delafossite CuInO2 [R-3m], at 6 GPa
functional: GGA-PBEsol
elastic constant C33: 398.0 GPa
elastic constant C44: 12.34 GPa
polycrystalline Poisson's ratio ν (Hill average): 0.403

ZrW₃Al₂C₂ [P3m1, trigonal]
functional: r²SCAN
elastic constant C33: 331.8 GPa
elastic constant C44: 152.7 GPa
polycrystalline Poisson's ratio ν (Hill average): 0.247
isotropic aggregate VP: 5.814 km s⁻¹
transverse sound velocity vt of the polycrystalline aggregate: 3.368 km s⁻¹
Debye temperature derived from elastic moduli: 461.5 K

SiGe [P-6m2]
functional: GGA-PBEsol
elastic constant C33: 188.0 GPa
elastic constant C44: 43.76 GPa
polycrystalline Poisson's ratio ν (Hill average): 0.220
Vickers hardness predicted by an empirical model: 8.485 GPa
isotropic aggregate VP: 6.303 km s⁻¹
transverse sound velocity vt of the polycrystalline aggregate: 3.779 km s⁻¹

B₃AlP₄ [P3m1, trigonal]
functional: GGA-PBEsol
elastic constant C33: 366.7 GPa
elastic constant C44: 73.63 GPa
polycrystalline Poisson's ratio ν (Hill average): 0.215
Vickers hardness predicted by an empirical model: 13.45 GPa
isotropic aggregate VP: 9.304 km s⁻¹
transverse sound velocity vt of the polycrystalline aggregate: 5.606 km s⁻¹

ScAlN₂ [R3̄m, rhombohedral]
functional: LDA
elastic constant C33: 536.6 GPa
elastic constant C44: 154.9 GPa
polycrystalline Poisson's ratio ν (Hill average): 0.218
isotropic aggregate VP: 10.42 km s⁻¹
transverse sound velocity vt of the polycrystalline aggregate: 6.257 km s⁻¹
Debye temperature derived from elastic moduli: 974.0 K

chalcopyrite silver aluminum telluride
functional: GGA-PBEsol
elastic constant C33: 62.71 GPa
elastic constant C44: 23.80 GPa
Γ-point frequency of the computational cell's topmost phonon branch: 311.9 cm^-1
polycrystalline Poisson's ratio ν (Hill average): 0.343
isotropic aggregate VP: 3.687 km s⁻¹
transverse sound velocity vt of the polycrystalline aggregate: 1.803 km s⁻¹

chalcopyrite copper gallium telluride
functional: GGA-PBEsol
elastic constant C33: 78.34 GPa
elastic constant C44: 35.50 GPa
polycrystalline Poisson's ratio ν (Hill average): 0.295
isotropic aggregate VP: 3.900 km s⁻¹
transverse sound velocity vt of the polycrystalline aggregate: 2.102 km s⁻¹
Debye temperature derived from elastic moduli: 233.4 K
experiment: longitudinal speed of sound = 3.817 km/s, transverse speed of sound = 2.115 km/s (polycrystal, ultrasonic pulse-echo), Debye temperature = 226.2 K (extrapolated to 0 K)

Nb₃TaN₄ [P6̄m2, hexagonal]
functional: r²SCAN
elastic constant C33: 673.7 GPa
elastic constant C44: 215.3 GPa
polycrystalline Poisson's ratio ν (Hill average): 0.235
isotropic aggregate VP: 7.919 km s⁻¹
transverse sound velocity vt of the polycrystalline aggregate: 4.658 km s⁻¹
Debye temperature derived from elastic moduli: 698.8 K

In3AlP4 [P-4m2]
functional: GGA-PBEsol
elastic constant C33: 100.2 GPa
elastic constant C44: 46.08 GPa
polycrystalline Poisson's ratio ν (Hill average): 0.289
Vickers hardness predicted by an empirical model: 5.287 GPa
isotropic aggregate VP: 5.256 km s⁻¹
transverse sound velocity vt of the polycrystalline aggregate: 2.861 km s⁻¹

GaBAsSb [R3m, rhombohedral], +0.8% biaxial strain in the (0001) plane
functional: GGA-PBEsol
elastic constant C33: 186.7 GPa
elastic constant C44: 48.97 GPa
strain energy per atom: 1.308 meV/atom
average in-plane stress (tensile positive): 1.512 GPa
polycrystalline Poisson's ratio ν (Hill average): 0.207
isotropic aggregate VP: 5.253 km s⁻¹

calcium thioaluminate [I4̄, tetragonal]
functional: GGA-PBEsol
elastic constant C33: 29.66 GPa
elastic constant C44: 19.78 GPa
polycrystalline Poisson's ratio ν (Hill average): 0.260
isotropic aggregate VP: 4.904 km s⁻¹
transverse sound velocity vt of the polycrystalline aggregate: 2.792 km s⁻¹
Debye temperature derived from elastic moduli: 329.7 K

CdZnS₂ [P4̄m2, tetragonal]
functional: GGA-PBEsol
elastic constant C33: 92.85 GPa
elastic constant C44: 33.18 GPa
polycrystalline Poisson's ratio ν (Hill average): 0.343
isotropic aggregate VP: 4.710 km s⁻¹
transverse sound velocity vt of the polycrystalline aggregate: 2.300 km s⁻¹
Debye temperature derived from elastic moduli: 274.9 K

delafossite CuScO2 [R-3m]
functional: BLYP
elastic constant C33: 330.3 GPa
elastic constant C44: 20.73 GPa
polycrystalline Poisson's ratio ν (Hill average): 0.338
isotropic aggregate VP: 6.550 km s⁻¹
transverse sound velocity vt of the polycrystalline aggregate: 3.244 km s⁻¹
Debye temperature derived from elastic moduli: 454.8 K

Ag₂CuSn [I4̄m2, tetragonal]
functional: r²SCAN
elastic constant C33: 112.0 GPa
elastic constant C44: 33.50 GPa
ħω_p (directional average): 6.620 eV
in-plane Drude plasma frequency: 6.934 eV
c-axis Drude plasma frequency: 5.942 eV
mean ρ0 × λ over crystal directions: 13.34 10⁻¹⁶ Ω m²

wurtzite BeO [P63mc]
functional: GGA-PBEsol
elastic constant C33: 475.8 GPa
elastic constant C44: 137.1 GPa
polycrystalline Poisson's ratio ν (Hill average): 0.214
isotropic aggregate VP: 11.86 km s⁻¹
transverse sound velocity vt of the polycrystalline aggregate: 7.152 km s⁻¹
Debye temperature derived from elastic moduli: 1237 K
experiment: C33 = 494 GPa (bromellite, 298 K), C44 = 153 GPa (bromellite, 298 K), Poisson's ratio = 0.26 (ceramic, 99.5% BeO), longitudinal speed of sound = 12.157 km/s (wurtzite, 298 K, Hill average of single-crystal elastic constants, ultrasonic pulse), transverse speed of sound = 7059 m/s, or 7.059 km/s (ceramic, 99.5% pure, density 2.86 g/cm3, goniometric acoustic velocity), Debye temperature = 1200 K (calorimetric, from low-temperature specific heat)

SrHgO₂ [R3̄m, rhombohedral], +0.75% biaxial strain in the (0001) plane
functional: GGA-PBEsol
elastic constant C33: 185.7 GPa
elastic constant C44: 5.85 GPa
strain energy per atom: 0.522 meV/atom
average in-plane stress (tensile positive): 0.632 GPa
polycrystalline Poisson's ratio ν (Hill average): 0.380

Al2PAs [P3m1], +1.2% biaxial strain in the (0001) plane
functional: GGA-PBEsol
elastic constant C33: 151.3 GPa
elastic constant C44: 34.14 GPa
strain energy per atom: 3.292 meV/atom
average in-plane stress (tensile positive): 2.020 GPa
polycrystalline Poisson's ratio ν (Hill average): 0.265
isotropic aggregate VP: 6.513 km s⁻¹

SiC [P-6m2]
functional: GGA-PBEsol
elastic constant C33: 532.0 GPa
elastic constant C44: 103.0 GPa
polycrystalline Poisson's ratio ν (Hill average): 0.188
isotropic aggregate VP: 11.59 km s⁻¹
transverse sound velocity vt of the polycrystalline aggregate: 7.189 km s⁻¹
Debye temperature derived from elastic moduli: 1064 K
experiment: SiC (adamantine): Debye temperature = 1185 K (single crystal); SiC (phase not stated): longitudinal speed of sound = 11800 m/s (ceramic, 1.8% porosity), transverse speed of sound = 7.74 km/s (ceramic, SiC-B grade, density 3.23 g/cm3); SiC (α, P63mc): Poisson's ratio = 0.19 (ceramic)

TiSi₂C₃ [I4̄m2, tetragonal]
functional: GGA-PBEsol
elastic constant C33: 326.9 GPa
elastic constant C44: 66.17 GPa
polycrystalline Poisson's ratio ν (Hill average): 0.320
isotropic aggregate VP: 9.440 km s⁻¹
transverse sound velocity vt of the polycrystalline aggregate: 4.855 km s⁻¹
Debye temperature derived from elastic moduli: 723.8 K

potassium peroxide [P6₃/mmc, hexagonal]
functional: GGA-PBEsol
elastic constant C33: 31.62 GPa
elastic constant C44: 18.54 GPa
polycrystalline Poisson's ratio ν (Hill average): 0.281
isotropic aggregate VP: 4.541 km s⁻¹
transverse sound velocity vt of the polycrystalline aggregate: 2.506 km s⁻¹
Debye temperature derived from elastic moduli: 319.1 K

NbRe2 [P-3m1]
functional: r²SCAN
elastic constant C33: 475.6 GPa
elastic constant C44: 149.9 GPa
ħω_p (directional average): 8.333 eV
in-plane Drude plasma frequency: 8.383 eV
c-axis Drude plasma frequency: 8.233 eV
mean ρ0 × λ over crystal directions: 5.700 10⁻¹⁶ Ω m²

Ga₂AlAs₂Sb [I4̄m2, tetragonal]
functional: GGA-PBEsol
elastic constant C33: 95.08 GPa
elastic constant C44: 46.40 GPa
polycrystalline Poisson's ratio ν (Hill average): 0.256
Vickers hardness predicted by an empirical model: 5.558 GPa
isotropic aggregate VP: 4.779 km s⁻¹
transverse sound velocity vt of the polycrystalline aggregate: 2.736 km s⁻¹

sodium bifluoride [I4/mcm, tetragonal]
functional: GGA-PBEsol
elastic constant C33: 66.46 GPa
elastic constant C44: 11.12 GPa
polycrystalline Poisson's ratio ν (Hill average): 0.275
isotropic aggregate VP: 5.045 km s⁻¹
transverse sound velocity vt of the polycrystalline aggregate: 2.809 km s⁻¹
Debye temperature derived from elastic moduli: 433.7 K

HfSiC₂ [P3m1, trigonal]
functional: GGA-PBEsol
elastic constant C33: 237.8 GPa
elastic constant C44: 45.23 GPa
polycrystalline Poisson's ratio ν (Hill average): 0.338
isotropic aggregate VP: 5.888 km s⁻¹
transverse sound velocity vt of the polycrystalline aggregate: 2.911 km s⁻¹
Debye temperature derived from elastic moduli: 414.2 K